When Sb2Te3 (R-3m) is measured, the volume is 31.24 Å³/atom (diffraction). PBE+D4 predicts that β-antimony(III) telluride has an atomic volume of 32 Å³/atom. rev-vdW-DF2 predicts that Mn2PCl [P3m1] has an atomic volume of 20 Å³/atom. EAM (force field) predicts that AlWMo2 [P2/m] (under biaxial strain of -1.6% in the (100) plane) has an atomic volume of 16 Å³/atom. PET-OMat-S (machine-learned potential) gives GaAlNAs [P3m1] an atomic volume of 17 Å³/atom. PET-OMat-S (machine-learned potential) gives CoCuAl2 [P4/mmm] an atomic volume of 12 Å³/atom. MACE-MPA-0+D3(BJ) (machine-learned potential) predicts that CaPbZrTiO6 [Pm] (under biaxial strain of +2% in the (010) plane) has an atomic volume of 14 Å³/atom. GGA-PBE predicts that Zn2SSe [P6_3mc] (under biaxial strain of +1% in the (0001) plane) has an atomic volume of 22 Å³/atom. GGA-PBE predicts that B3N2As [Imm2] has an atomic volume of 8 Å³/atom. MACE-MPA-0 (machine-learned potential) gives Li2Au [I4/mcm] an atomic volume of 19 Å³/atom. GGA-PBE gives Li2NbAsO6 [R-3] an atomic volume of 10 Å³/atom. When Si (Fd-3m) at ambient pressure is measured, the volume is 20.02 Å³/atom (298 K, diffraction). spline MEAM (force field) predicts that type-VIII clathrate silicon (0.5 GPa) has an atomic volume of 22 Å³/atom. GGA-PBE predicts that InGaPSb [Pm] (-1.5% biaxial strain in the (001) plane) has an atomic volume of 28 Å³/atom. In the lab, unstrained SrMgF4 (P21) shows a volume of 13.20 Å³/atom (150 K, diffraction). CHGNet 0.3.0 (machine-learned potential) gives SrMgF4 [Cmc21] (-2% biaxial strain in the (001) plane) an atomic volume of 14 Å³/atom. rev-vdW-DF2 predicts that SnSi2CGe2 [P3m1] has an atomic volume of 18 Å³/atom. GGA-PBE gives Sn2SbNbO6 [P4/mmm] an atomic volume of 14 Å³/atom. MACE-MPA-0 (machine-learned potential) gives In4P2AsSb [R3m] an atomic volume of 30 Å³/atom.